Calculated properties

* Hf2Zr4Ga3N3 [P1]: PET-OMAD-S (machine-learned potential) V/N 15.6 Å3/atom
* Ir4As4Se3S [R3]: HSE06 V/N 17.1 Å3/atom
* Pb4Zn2SeTe5 [P3m1]: r2SCAN (remark: doubtful: this method may have relaxed the cell to another structure than the given one) V/N 32.3 Å3/atom
* Zn2Al [Cmmm]: PBEsol V/N 14.9 Å3/atom
* SnGe [Pmm2]: PET-OMat-S (machine-learned potential) V/N 30.1 Å3/atom
* Li4Se3S [P3m1]: MACE-MPA-0 (machine-learned potential) V/N 19.1 Å3/atom
* Mg4IrAuIn2 [P-6m2]: MACE-MPA-0 (machine-learned potential) V/N 20.5 Å3/atom
* In3Sn2 [P-3m1]: r2SCAN V/N 29.0 Å3/atom
* SrPbCu2As2 [P-3m1]: HSE06 V/N 22.1 Å3/atom
* K2FeGeTe4 [I-42m], -0.5% axial strain in the [001] direction: HSE06 (remark: doubtful: the cell isn't fully relaxed) V/N 33.3 Å3/atom
* FeGeF6 [R-3]: PET-OMat-S (machine-learned potential) V/N 13.3 Å3/atom
* Ti2ZrZn [P4mm]: LDA V/N 16.7 Å3/atom
* InGa2AlAs4 [I-4]: LDA V/N 23.3 Å3/atom
* MgScCu4 [F-43m]: r2SCAN V/N 14.3 Å3/atom
* SiC2N4 [Pn-3m], at 4 GPa: PET-OMAD-S (machine-learned potential) V/N 20.5 Å3/atom
* V3S2 [I4/mmm]: optB88-vdW V/N 15.0 Å3/atom
* Ca3Mg3Ag2Au4 [Cm]: r2SCAN V/N 22.3 Å3/atom
* thallium(I) telluride [P-3m1]: r²SCAN-L V/N 37.3 Å3/atom [experimental value: Tl2Te (C2/c): volume 32.68 Å³/atom (293 K, diffraction)]
* SrBi2O4 [C2/m], +0.75% biaxial strain parallel to (100): rVV10 V/N 18.7 Å3/atom
* Tl2Ga2Se3Te [R3m], +1.6% biaxial strain parallel to (0001): r²SCAN+D3(BJ) V/N 29.6 Å3/atom
* NaYAs2O7 [C2], +2% axial strain in the [100] direction: PBEsol V/N 14.5 Å3/atom
* Ga2PSb [R3m], +2.4% biaxial strain in the (0001) plane: LDA V/N 24.8 Å3/atom
* Rb2PoBr6 [I4/m]: LDA V/N 32.9 Å3/atom
* Y2LaNi [P4mm]: PET-OMat-S (machine-learned potential) V/N 27.4 Å3/atom